Computed values

Calculations on CSe2 in P42/mnm (at 3 GPa) with DFT (LDA) yield an electron effective mass m* of 0.61 m_0.
With HSE06+D3(BJ), we obtain for monoclinic Te3Se4 in C2/m (remark: doubtful) a computed min. direct gap of 0.590 eV.
With DFT-PBEsol, we obtain for tetragonal SnMnNa2Se4 in I-4 (under uniaxial strain of +1.2% in the [001] direction) an a of 6.806 angstrom, a c lattice constant of 9.759 angstrom, a density ρ of 3.934 g/cc, an average nearest-neighbor distance of 2.588 angstrom, a shortest Se–neighbor distance in the first coordination shell of 2.465 angstrom and a maximum distance from Se to its first-shell neighbors of 2.980 angstrom.
With DFT (r2SCAN), we obtain for Au3Ni4 in C2/m (spins alternating (010) planes) a density ρ of 14.43 g/cc and an average nearest-neighbor distance of 2.514 angstrom.
Calculations on tetragonal SnHg2GeP4 in I-4 with MACE-MPA-0 (machine-learned potential) (remark: without LO-TO splitting) yield a top zone-centre optical mode of 314 1/cm.
Calculations on Ag3CuBr8 in R-3m (at 2 GPa) with revTPSS yield a density of states within about 0.4 eV of the Fermi energy of 0.797 states/eV per atom.
Calculations on tetragonal AuLiRb2H6 in I4/mmm (under uniaxial strain of -1% in the [100] direction) with DFT-PBEsol (remark: doubtful: two programs disagree under PBEsol) yield an electron effective mass m* of 0.76 m_0.
Calculations on tetragonal SnNa2MgS4 in P-42m with SOGGA yield a min. optical phonon freq. at Γ (imag. as negative) of 70.99 1/cm.
Calculations on trigonal Bi2SrO6 in P-31m (under uniaxial strain of +1% in the [11-20] direction) with MS1 yield an atomic volume of 16.5 Å³/atom. In experiments on unstrained Bi2SrO6 (P-31m), the volume is 15.77 Å³/atom (diffraction).
Calculations on rhombohedral CdMgSSe in R3m (under uniaxial strain of -0.75% in the [0001] direction) with hybrid DFT (HSE06) yield an average transverse strain of 0.217 %.
Calculations on hexagonal Bi2Si3O9 in P63/m with SCAN yield a reciprocal of the direction-averaged inverse hole effective mass of 2.049 m_0.
With MEAM (force field), we obtain for VPt7 in Fm-3m (at 4 GPa) an atomic volume of 14.6 Å³/atom.
Calculations on tetragonal Ti2Sr2As2OF2 in I4/mmm with r2SCAN+rVV10 yield an atomic volume of 17.4 Å³/atom.
With hybrid DFT (HSE06), we obtain for tetragonal Be3Cd2Se5 in I-4m2 an enthalpy of formation of -0.79 eV/atom.
With rVV10, we obtain for C15 Ni2Np a density of states within about 0.2 eV of the Fermi energy of 2.112 states/eV per atom, a DOS spin polarization near EF of 78.01 % and a largest local magnetic moment (spin contribution) of 3.358 Bohr magnetons.
With r2SCAN+D3(BJ), we obtain for CsAgC2 in P42/mmc an enthalpy of formation of 0.31 eV/atom.